Calculated properties

Formula; Space group; Case; measured; Functional; Remark; Result
thallium magnesium indium chloride (TlMgInCl6); No. 149; -; -; DFT-PBEsol; without LO-TO splitting; highest Γ-point phonon frequency 287 cm^-1
SnP3; Pmm2; -; SnP3 (R-3m): volume 20.65 Å³/atom (diffraction); MACE-MPA-0 (machine-learned potential); doubtful: it relaxed to a cell whose proportions differ from the given one's by over 8%; mean atomic volume 20.0 Å^3/atom
ZrO2; C2/m; on the lattice of SnO2; unstrained ZrO2 (phase not stated): electronic permittivity 4.8 (from refractive index squared), refractive index 2.13; SOGGA11; -; "average high-frequency dielectric constant 4.058; mean long-wavelength refractive index 2.014"
Sr2Ca4TeS5; No. 5; -; -; mTASK; -; hole conductivity effective mass (directional harmonic mean) 0.665 m0
calcium gold palladium germanide (CaAuPdGe2); No. 119; -; -; DFT-HSE06; -; DOS near EF (about ±0.2 eV) 0.347 states/eV per atom
BeCd3Se2Te2; Pmm2; on the lattice of BeHg3Se2Te2; -; r2SCAN+rVV10; -; calculated band gap 1.09 eV
V-Au compound VAu5; No. 10; +1.5% (001) biaxial strain; -; DFT-HSE06; -; magnetic moment per atom 0.00 μB/atom
La4PAsSb2; No. 10; uniaxial strain ε = -1% along [001]; -; DFT-HSE06; -; "DOS near EF (about ±0.2 eV) 0.058 states/eV per atom; E(ε) − E(0) 0.848 meV/atom; stress along the uniaxial loading direction (positive for tension) -0.837 GPa"
Mg-Ta-Ir compound MgTaIr2; No. 225; -; -; CHGNet 0.3.0 (machine-learned potential); -; mean atomic volume 15.8 Å^3/atom
BaSrCa2P2O; I4mm; +1% uniaxial strain along [001]; -; DFT-r2SCAN; -; "E(ε) − E(0) 0.626 meV/atom; stress along the uniaxial loading direction (positive for tension) 0.796 GPa"
indium telluride (In2Te3); No. 109; -; In2Te3 (F-43m): volume 35.18 Å³/atom (diffraction); DFT (LDA); -; mean atomic volume 39.2 Å^3/atom
Zr-Ag-Cu compound ZrAgCu4; No. 216; -; -; OFR2; -; formation energy from the elements -0.17 eV atom⁻¹